DFT results

Formula	Symmetry	System	Functional	Remark	Result	expt.
Zr3GeB4	P-6m2, hexagonal	-	r2SCAN	-	shear modulus 148 GPa; Young's modulus 354 GPa	-
PdPtHg2 intermetallic	I4/mmm, tetragonal	(111) face	r2SCAN	-	work function 4.68 eV	-
VO2 (vanadium oxide)	Pmma, orthorhombic	-	r2SCAN+U	-	volume 9.9 Å³ per atom	VO2 (P21/c): volume 9.84 Å³/atom (diffraction)
TaIrSi (tantalum iridium silicide)	F-43m, cubic	-	r2SCAN+rVV10	-	formation energy -0.81 eV per atom	-
Ba4Al6O12Te	I-43m, cubic	temperature: 300	Boltzmann equation in PET-MAD, on a structure that the potential relaxed and DFT didn't	-	mean lattice thermal conductivity at 300 K by the Boltzmann equation in a learned potential 3.41 W/(m K); lattice thermal conductivity in its best direction at 300 K by the Boltzmann equation in a learned potential 3.41 W/(m K); lattice thermal conductivity in its worst direction at 300 K by the Boltzmann equation in a learned potential 3.41 W/(m K); ratio of the best direction's lattice thermal conductivity to the worst's at 300 K by the Boltzmann equation in a learned potential 1.00; mean lattice thermal conductivity with one isotope of each element at 300 K by the Boltzmann equation in a learned potential 3.43 W/(m K); mean width of the phonons, as a share of their frequency, at 300 K by the Boltzmann equation in a learned potential 1.60 %	-
Zr4C3 (zirconium carbide)	C2/c, monoclinic	spin-orbit: if heavy	phonons alone in r2SCAN, at 300 K	-	phonon-limited resistivity at 300 K in r2SCAN, with any correction for spin-orbit coupling 23.76 μΩ cm; mean free path of electrons at 300 K in r2SCAN, with any correction for spin-orbit coupling 11.0 nm	-
KHf2Zr4As3Te6	C2/m, monoclinic	-	r2SCAN	-	plasma frequency along a 3.81 eV; plasma frequency along b 3.78 eV; plasma frequency along c 0.30 eV; ratio of the middle to the lowest plasma frequency 12.6	-
Pb2ThZrO6 (lead thorium zirconium oxide)	Pmma, orthorhombic	-	HSE06	-	magnetic moment 0.00 μB per atom	-
Tb2GeO5	C2/c, monoclinic	temperature: 300	Boltzmann equation in PET-OMat, on a structure that the potential relaxed and DFT didn't	-	mean lattice thermal conductivity at 300 K by the Boltzmann equation in a learned potential 2.09 W/(m K); lattice thermal conductivity in its best direction at 300 K by the Boltzmann equation in a learned potential 2.24 W/(m K); lattice thermal conductivity in its worst direction at 300 K by the Boltzmann equation in a learned potential 1.89 W/(m K); ratio of the best direction's lattice thermal conductivity to the worst's at 300 K by the Boltzmann equation in a learned potential 1.19; mean lattice thermal conductivity with one isotope of each element at 300 K by the Boltzmann equation in a learned potential 2.09 W/(m K); mean width of the phonons, as a share of their frequency, at 300 K by the Boltzmann equation in a learned potential 2.52 %	-
wolframite InTaO4	P2/c	-	G0W0 with the Bethe-Salpeter equation (from r2SCAN)	estimated for the indirect exciton, with the direct one at 5.30 eV	calculated optical gap by G0W0 and the Bethe-Salpeter equation 5.08 eV	-
In3GaSe4 (indium gallium selenide)	P3m1, trigonal	-	r2SCAN	-	bulk modulus 19 GPa	-
NH4Ga3F9	P63mc, hexagonal	-	r2SCAN	-	least plasma energy over polarisations 1.82 eV; ratio of the second-greatest to the greatest of the three principal plasma energies 0.57; share of sunlight that a flat surface absorbs 44 %; transmittance of daylight through a film 10 nm thick 98 %; plasmonic quality −ε1/ε2 at 633 nm 2.41; reflectance at 633 nm 69 %	-
La3RuON4	I4/mcm, tetragonal	-	r2SCAN+rVV10	-	shear modulus 70 GPa; Young's modulus 182 GPa	-
ZnGa2SiSb4	Pmn21, orthorhombic	-	HSE06+D3	-	volume 26.9 Å³ per atom	-
wurtzite BeS	P63mc	-	r2SCAN	-	depth of absorption at 30.4 nm by TDDFT 275.8 nm; depth of absorption at 58.4 nm by TDDFT 12.7 nm; reflectance at 30.4 nm by TDDFT 0.37 %; reflectance at 58.4 nm by TDDFT 19.6 %; depth of absorption at 30.4 nm over that at 58.4 nm 21.8	-
Cu2HgSiTe4	Pmn21, orthorhombic	-	phonons at Γ and the response to a field (r2SCAN)	-	static permittivity, as AMSET was given it 15.5; polar phonon's effective energy 11 meV	-
AgZn3	R-3m	-	G0W0@r2SCAN	-	lifetime of electrons at 2 eV by G0W0 11.7 fs; inelastic mean free path of electrons at 2 eV by G0W0 15.8 nm; inelastic mean free path of electrons at 5 eV by G0W0 4.6 nm; lifetime of holes at 2 eV by G0W0 13.5 fs; inelastic mean free path of holes at 2 eV by G0W0 15.9 nm	-
CdBeS2	I-42d	-	HSE06	-	volume 19.0 Å³ per atom	-
AgScO2 (silver scandium oxide)	R-3m, rhombohedral	-	r2SCAN	-	formation energy -2.38 eV per atom	-
MgNi2Sb	Fm-3m	-	a learned potential, quasi-harmonic to first order, on a structure that the potential relaxed and DFT didn't	-	mean linear thermal expansion at 300 K by a learned potential 21.1 10⁻⁶/K; mean Grüneisen parameter at 300 K by a learned potential 2.84; thermal pressure coefficient at 300 K by a learned potential 7.76 MPa/K; thermal expansion along a at 300 K by a learned potential 21.1 10⁻⁶/K; thermal expansion along b at 300 K by a learned potential 21.1 10⁻⁶/K; thermal expansion along c at 300 K by a learned potential 21.1 10⁻⁶/K	-
TaNbMoSi6 (tantalum niobium molybdenum silicide)	P2, monoclinic	-	r2SCAN	-	magnetic moment 0.00 μB per atom	-
Mg2PbAs2 (magnesium lead arsenide)	P-3m1, trigonal	-	r2SCAN+rVV10	-	density 5.55 g/cm³; energy above competing phases 10 meV/atom; cohesive energy 3.12 eV/atom	-
Ti2O3 (titanium oxide)	Pbcn, orthorhombic	-	r2SCAN+U	-	bulk modulus 209 GPa	Ti2O3 (α-Al2O3 type, R-3c): bulk modulus 206.44 GPa (296 K, isothermal, Hill average of single-crystal constants, ultrasonic pulse)
Tl2InGaTe4 (thallium indium gallium telluride)	P42/mcm, tetragonal	-	r2SCAN+rVV10	-	density 7.22 g/cm³; energy above competing phases 4 meV/atom; cohesive energy 3.01 eV/atom	-
Li5Cu3Ti3GeO12	P-1, triclinic	-	r2SCAN+U	-	shear modulus 57 GPa; Young's modulus 146 GPa	-
BaAlGe	P63/mmc	spin-orbit: if heavy	r2SCAN with the coupling to phonons	-	Sommerfeld coefficient γ in r2SCAN, with any correction for spin-orbit coupling 7.41 mJ/(mol K²)	-
AlB3O6	P63/m, hexagonal	-	PBE0	-	formation energy -2.63 eV per atom	-
CuBS2	R3c, rhombohedral	-	r2SCAN+rVV10	-	density 3.31 g/cm³; energy above competing phases 137 meV/atom; cohesive energy 4.46 eV/atom	-
BeGeSe3	Cc, monoclinic	-	r2SCAN	-	density 4.67 g/cm³; energy above competing phases 74 meV/atom; cohesive energy 3.54 eV/atom	-
Li2Ni3TiO8 (lithium nickel titanium oxide)	P212121, orthorhombic	-	r2SCAN+U	-	volume 9.6 Å³ per atom	-
YZr3Rh3PtSb4	R3m	-	an independent-particle absorption spectrum (r2SCAN, shifted to HSE06's gap)	-	calculated height of the onset of absorption above the band gap 0.52 eV; birefringence at 589 nm 0.104; refractive index at 589 nm 4.93	-
Cs4Rb2Ti2O7	P21/c	(10-1) surface	r2SCAN	-	surface energy 0.31 J/m²	-